DFT results

| Formula | Symmetry | Theory | Remark | Mean atomic volume [Å³/atom] | expt. |
|---|---|---|---|---|---|
| sodium iodide | F4̄3m, No. 216 | PBE | - | 45.8 | NaI (Fm-3m): volume 33.90 Å³/atom (diffraction) |
| TaNb₃Ge₂Se₂ | C2, No. 5 | PBE | - | 17.8 | - |
| InCdAlO₄ | R3m, No. 160 | MACE-MPA-0 (machine-learned potential) | - | 12.7 | - |
| Ni₄SnSi₃ | Pmm2, No. 25 | MACE-MPA-0 (machine-learned potential) | doubtful: it relaxed to a cell whose proportions differ from the given one's by over 8% | 12.8 | - |
| K₃RbH₄ | Pm3̄m, No. 221 | PBE | - | 24.5 | - |
| Cs₃KBr₄ | Im3̄m, No. 229 | PBE | - | 40.4 | - |
| SnSiO₄ | Cmmm, No. 65 | PBEsol | - | 10.0 | - |
| In₅Al₂GaP₃Sb₅ | Pm, No. 6 | PBEsol | - | 28.8 | - |
| manganese copper nitride | R3̄m, No. 166 | PBEsol | not the ground state | 10.3 | - |
| Mg₈As₄Br₃Cl | R3̄m, No. 166 | PBE+D3 | - | 22.6 | - |
| L12 Pd₃Fe | - | MEAM (force field) | - | 14.2 | - |
| CdHg₂STe₂ | P3m1, No. 156 | PBE | - | 33.0 | - |
| Ge₂Bi₂Se₂Te₃ | Cm, No. 8 | SevenNet-0 (machine-learned potential) | - | 31.4 | - |
| Ta3Al3C5 | Cm | RPBE | - | 11.6 | - |
| boron nitride | Fmm2, No. 42 | LDA | - | 8.8 | BN (F-43m): volume 5.91 Å³/atom (diffraction) |
| Nb₂W₂SSe₇ | Pm, No. 6 | GFN1-xTB (tight binding) | - | 18.1 | - |